Computed values

Experiment gives BaPbF6 (R-3m) a volume of 15.08 Å³/atom (diffraction). Within DFT (r2SCAN), rhombohedral barium hexafluoroplumbate(IV) (R-3) is found to have a mean atomic volume of 15.0 Å³ per atom.
SnHgMg2S3Te (Imm2) was studied in PET-OMat-S (machine-learned potential), where its mean atomic volume equals 24.2 Å³ per atom.